First-principles data

formula; symmetry; case; method; B_0 [GPa]; lab value
K2CdZnAs2 (potassium cadmium zinc arsenide); No. 187; -; PET-OMat-S (machine-learned potential); 27; -
LiAsBr4; No. 12; -; MACE-MPA-0+D3(BJ) (machine-learned potential); 16; -
BiVO4; Cmmm; -; PET-OMat-S (machine-learned potential); 147; BiVO4 (C2/c): bulk modulus = 150 GPa
cubic Laves phase Al2Lu; No. 227; -; rev-vdW-DF2; 86; -
Li4AuCuSb2 (lithium gold copper antimonide); No. 160; -; PBEsol; 60; -
Ru-Co-Ni-Al compound RuCoNiAl6; No. 44; -; PET-OMat-S (machine-learned potential); 116; -
In4GaAlSb6 (indium gallium aluminum antimonide); No. 156; -; PET-MAD-S 1.6 (machine-learned potential); 45; -
Bi2GaAlO6 (bismuth gallium aluminum oxide); No. 187; -; SevenNet-0+D3(BJ) (machine-learned potential); 162; -
InAl2As2Bi; P3m1; on the lattice of InAl2As2Sb; r2SCAN; 61; -
B3Al2P3As2; Imm2; -; PET-MAD-S 1.6 (machine-learned potential); 109; -
GeSi3; No. 42; -; PET-OMat-S (machine-learned potential); 74; -
Mn8CN; No. 225; -; MACE-MPA-0 (machine-learned potential); 145; -
K3TaBi2O9 (potassium tantalum bismuth oxide); No. 123; -; PET-OMat-S (machine-learned potential); 101; -
WHfS4; Cmmm; -; PET-OMAD-S (machine-learned potential); 112; -
BiSe; P63/mmc; -; PBE+D3(BJ); 61; -
Au2Ni3Sb2; Cm; -; MACE-MPA-0 (machine-learned potential); 101; -
fluorite-type Ga2Pt; -; -; PBEsol; 130; -
ZrN (zirconium nitride); No. 225; in the unit cell of InN; PBE; 163; unstrained ZrN (Fm-3m): bulk modulus = 248 GPa
Ag; -; -; PBEsol; 120; bulk modulus = 101 GPa (fcc, 298 K)
C15 LaMg2; -; -; PBE; 36; -
Fe3CoNi2B6 (iron cobalt nickel boride); No. 38; -; MACE-MPA-0 (machine-learned potential); 244; -
orthorhombic SnS; No. 62; -; LDA; 42; bulk modulus = 36.6 GPa (synchrotron powder XRD under pressure)
In3PAsSb; No. 8; -; MACE-MPA-0 (machine-learned potential); 50; -
In3P2As; C222; -; GFN1-xTB (tight binding); 62; -
NaMgSb (sodium magnesium antimonide); No. 129; in the unit cell of NaMgBi; PBEsol+D3(BJ)-ATM; 26; -
Sc2YN3 (scandium yttrium nitride); No. 71; -; PBE; 181; -
In2GaAl3P6 (indium gallium aluminum phosphide); No. 8; -; PET-MAD-S 1.6 (machine-learned potential); 75; -
Ru-Cu-Al compound RuCuAl; No. 216; -; vdW-DF2; 120; -
Hf2TiMoSi4 (hafnium titanium molybdenum silicide); No. 47; -; PBE; 137; -
ScAlP2 (scandium aluminum phosphide); No. 156; -; PBEsol; 73; -
Mg2STe; P3m1; -; PBEsol; 44; -
γ-Ge3N4; No. 227; -; PET-OMAD-S (machine-learned potential); 219; bulk modulus = 295 GPa (powder, high-pressure equation of state)